First-principles data

| crystal | symmetry | case | theory | remark | result | measured |
|---|---|---|---|---|---|---|
| CsGeI₃ (cesium triiodogermanate) | P4/mbm, No. 127 | - | PBEsol | - | formation enthalpy -1.02 eV/atom | - |
| LaNdBi₂ intermetallic | R-3m, No. 166 | (0001)-plane biaxial strain: +3% | PET-OMat-S (machine-learned potential) | - | atomic volume 36.6 Å3/atom | - |
| Bi₂Te₃ (dibismuth tritelluride) | R-3m, No. 166 | - | GFN1-xTB (tight binding) | - | K_0 63 GPa | bulk modulus 28.1 GPa (powder, equation-of-state fit below 3.2 GPa) |
| AgGaTe₂ (silver gallium ditelluride) | R-3m, No. 166 | - | PBEsol | - | basal-plane ρλ 10.77 10⁻¹⁶ Ω m²; ρ_0 × λ (∥ c) 12.23 10⁻¹⁶ Ω m² | - |
| ClHgPSr | Pmm2, No. 25 | - | HSEsol | - | calculated smallest direct gap 1.409 eV | - |
| Br₃Cl₃Cs₂PbSn | Pm, No. 6 | - | PBE | - | m_e* 0.22 m₀ | - |
| Cu3PSb | Pmm2 | - | r²SCAN | - | calculated energy band gap 0.00 eV | - |
| Ge5Si3 | Cm | +1.5% uniaxial strain along [100] | PBEsol | doubtful: the gap is so narrow that the bands may be inverted | hole conductivity effective mass (directional harmonic mean) 0.109 m₀ | - |
| ordered WGe₀.₂Si₁.₈ | Fmm2, No. 42 | uniaxially strained by -2.4% along [010] | PBE | - | longest W–neighbour distance in the first coordination sphere 2.684 Å; average strain perpendicular to the loading direction 0.353 % | - |
| ordered GaP₀.₇₅As₀.₂₅ | Cm, No. 8 | - | LDA | - | formation enthalpy -0.39 eV/atom | - |
| Cr8AgO13 | R-3 | - | PBE+U | - | magnetic moment 1.04 μB/atom | - |
| KLaNb₂O₆ (potassium lanthanum niobium oxide) | P4/mmm, No. 123 | - | PBE | - | ρ_calc 5.722 g/cm³; mean NN distance 2.183 Å; unit-cell edge length a 4.071 Å; unit-cell parameter c 8.052 Å; average distance from the Nb site to its 6 nearest neighbors 2.032 Å | - |